The (11-20) face of MgZn<sub>4</sub>S<sub>3</sub>Te<sub>2</sub> [#160] (thickness t = 8.0 Å) was studied in rev-vdW-DF2 (remark: doubtful: it includes the strain energy of another functional's geometry), where its surface energy γ equals 0.30 J/m^2.
A neutral vacant Cu site (next to 1 Cu and 2 Si) in Y<sub>3</sub>Cu<sub>4</sub>Si<sub>2</sub> [#12] (27-atom cell, μ<sub>i</sub> = μ<sub>i</sub>(pure element)) was studied in DFT-r2SCAN, where its defect formation energy equals 1.29 eV.
Within MACE-MPA-0 (machine-learned potential), neutral W on the Se site (site 2 of 4) in NbW<sub>3</sub>Se<sub>4</sub>Te<sub>4</sub> [#156] (36-atom cell, μ<sub>i</sub> = μ<sub>i</sub>(pure element)) (remark: doubtful: it includes the strain energy of another functional's geometry) is found to have a defect formation energy of 4.68 eV.
Within PET-MAD-S 1.6 (machine-learned potential), HfTiPd4Al2 [P-6m2] is found to have a ΔH<sub>f</sub> of -0.78 eV/atom.
Ti<sub>4</sub>Rh<sub>3</sub> [#148] was studied in DFT-PBEsol, where its near-Fermi-level density of states (DOS, window half-width ≈ 0.4 eV) equals 1.058 states/eV per atom.
The (110) surface of TiNbVIr [F-43m] (13.1 Å film) was studied in DFT-HSE06, where its work function φ equals 4.45 eV.
Substitutional vanadium on the Zr site in magnesium fluorozirconate [#225] (1 in every 4 substituted) was studied in M05-2X (remark: doubtful: the run may have ended in a false, metastable or unconverged electronic or spin state), where its theoretical width of the largest electronic gap close to E<sub>F</sub> equals 3.822 eV and its theoretical E<sub>LUMO</sub> − E<sub>HOMO</sub> equals 0.000 eV.
Within DFT-HSE06, a neutral Ag vacancy in Au2AgAlTe4 [I-42m] (32-atom cell, from the pure elements) (remark: doubtful: it includes the strain energy of another functional's geometry) is found to have a defect formation energy of 1.09 eV.
The (100) face of K<sub>2</sub>MgSnTe<sub>4</sub> [#121] (thickness t = 8.6 Å) was studied in SOGGA, where its theoretical E<sub>g</sub>^dir equals 1.502 eV.
MgZr<sub>3</sub>Pt<sub>2</sub>PdIn<sub>2</sub> [#38] was studied in DFT-HSE06, where its theoretical energy band gap equals 0.00 eV.
Within TPSS, CsKHf<sub>2</sub>Te<sub>4</sub> [#6] is found to have a near-Fermi-level density of states (DOS, window half-width ≈ 0.4 eV) of 0.487 states/eV per atom.
Substitutional W on the vanadium site in monazite-type lanthanum orthovanadate (1 in every 4 substituted) was studied in DFT-HSE06, where its theoretical width of the largest electronic gap close to E<sub>F</sub> equals 2.358 eV, its theoretical E<sub>LUMO</sub> − E<sub>HOMO</sub> equals 2.351 eV, its total spin magnetic moment of the cell equals 1 Bohr magnetons and its max. atomic spin moment m<sub>s</sub> equals 0.755 Bohr magnetons. Experimentally, undoped LaVO4 (monoclinic monazite, P21/c) has a band gap of 3.5 eV (powder).
Sc<sub>4</sub>AlN<sub>3</sub> [#194] was studied in MACE-MPA-0 (machine-learned potential), where its VRH shear modulus G equals 99.22 GPa, its Young's modulus E in the Hill approximation equals 234.4 GPa, its elastic constant C<sub>11</sub> equals 282.9 GPa, its elastic constant C<sub>12</sub> equals 60.03 GPa, its elastic constant C<sub>13</sub> equals 38.68 GPa and its elastic constant C<sub>33</sub> equals 263.8 GPa.
The (100) surface of Sr2Pd2Ga [Fdd2] (7.6 Å film) was studied in DFT-HSE06, where its work function φ equals 2.94 eV.
Substitutional Sn on the As site in ZrPt<sub>5</sub>As [#123] (1 in every 4 substituted) was studied in r2SCAN+D3(BJ), where its near-Fermi-level density of states (DOS, window half-width ≈ 0.4 eV) equals 0.382 states/eV per atom.
A neutral vacant Ti site (10-fold site) in Ti<sub>3</sub>Te<sub>2</sub> [#139] (supercell of 45 atoms) was studied in r2SCAN+D3(BJ), where its near-Fermi-level density of states (DOS, window half-width ≈ 0.4 eV) equals 0.735 states/eV per atom.
Within DFT-HSE06, the (110) face of Sc<sub>3</sub>RhCo<sub>2</sub> [#123] (thickness t = 8.8 Å) is found to have a near-Fermi-level density of states (DOS, window half-width ≈ 0.2 eV) of 0.412 states/eV per atom, a spin polarisation in the vicinity of the Fermi level of -10.62 % and a max. atomic spin moment m<sub>s</sub> of 1.714 Bohr magnetons.
Ni<sub>2</sub>As [#225] was studied in DFT-r2SCAN, where its ΔH<sub>f</sub> equals -0.21 eV/atom.
The (11-20) face of LaPdAs [#194] (thickness t = 8.7 Å) was studied in DFT-r2SCAN, where its mean distance to the closest neighbouring atom equals 2.676 Å, its slab thickness between the outermost nuclei equals 6.783 Å and its minimum atomic pair distance r<sub>min</sub> equals 2.491 Å.
Within DFT (LDA), the (11-20) face of Y<sub>2</sub>TeSe [#194] (thickness t = 10.2 Å) is found to have a near-Fermi-level density of states (DOS, window half-width ≈ 0.2 eV) of 0.635 states/eV per atom.
The (11-20) face of ScCrAs<sub>2</sub> [#166] (thickness t = 5.6 Å) was studied in mBEEF, where its near-Fermi-level density of states (DOS, window half-width ≈ 0.2 eV) equals 0.557 states/eV per atom, its spin polarisation in the vicinity of the Fermi level equals 71.03 % and its max. atomic spin moment m<sub>s</sub> equals 3.567 Bohr magnetons.
Within DFT-r2SCAN, substitutional Ta on the Mo site in Ti<sub>3</sub>Mo<sub>2</sub>Ni [#123] (1 in every 8 substituted) is found to have a substitution energy of 0.39 eV.
NiSb<sub>7</sub>Te<sub>6</sub> [#1] (middle one of the dopant pairs) was studied in DFT-HSE06, where its theoretical E<sub>LUMO</sub> − E<sub>HOMO</sub> equals 0.000 eV.
Substitutional In on the Ge site (site 2 of 3) in Ge<sub>5</sub>Te<sub>6</sub> [#12] (1 in every 15 substituted) was studied in DFT-r2SCAN (remark: doubtful: it includes the strain energy of another functional's geometry), where its substitution energy equals -0.93 eV.
Within PET-MAD-S 1.6 (machine-learned potential), ZrNb<sub>5</sub>Ir<sub>2</sub> [#115] is found to have an atomic volume of 17.5 Å3/atom.
The (001) surface of Y2Al [Pnma] (9.4 Å film) was studied in DFT-r2SCAN, where its theoretical energy band gap equals 0.00 eV.
Within DFT-PBEsol, a neutral Rh vacancy (site 1 of 3) in SrLa2Rh9 [R-3m] (36-atom cell) is found to have a near-Fermi-level density of states (DOS, window half-width ≈ 0.4 eV) of 1.057 states/eV per atom.
The (110) face of Sc<sub>3</sub>Rh<sub>2</sub>Al [#123] (thickness t = 9.1 Å) was studied in DFT-PBEsol (remark: doubtful), where its near-Fermi-level density of states (DOS, window half-width ≈ 0.2 eV) equals 0.705 states/eV per atom.
Within DFT-PBEsol, substitutional Zn on the In site in TiAuIn<sub>2</sub> [#123] (1 in every 16 substituted) is found to have a near-Fermi-level density of states (DOS, window half-width ≈ 0.4 eV) of 0.558 states/eV per atom.
Within SOGGA, a 2D slab of MnTa<sub>2</sub>S<sub>6</sub> [#12] (1-layer-thick film) is found to have a magnetization M of 0.13 μB per atom.
Within PET-MAD-S 1.6 (machine-learned potential), Au4Li3 [Immm] is found to have an atomic volume of 15.6 Å3/atom.
A 2D slab of HfSeTe [#164] (3L) was studied in r2SCAN+D3(BJ), where its ionization energy equals 4.92 eV.